| crystal | space group | case | functional | volume [Å³ per atom] | measured |
|---|---|---|---|---|---|
| Nb5N6 | P6_3/mcm | - | LDA | 10.7 | volume = 11.02 Å³/atom (diffraction) |
| RbLaCuO3 | Imm2 | at 2 GPa | PBEsol | 14.9 | - |